Crystal  Symmetry  System  Method  Theoretical bandgap energy [eV]  measured
orthorhombic FeB4  -  -  DFT-LDA  0.00  band gap 0 eV (a metal, no gap)
C14 YOs2  P6_3/mmc, no. 194  (10-10) surface, 9.1 Å slab  r2SCAN meta-GGA  0.00  bulk YOs2 (P63/mmc): band gap 0 eV (a metal, no gap)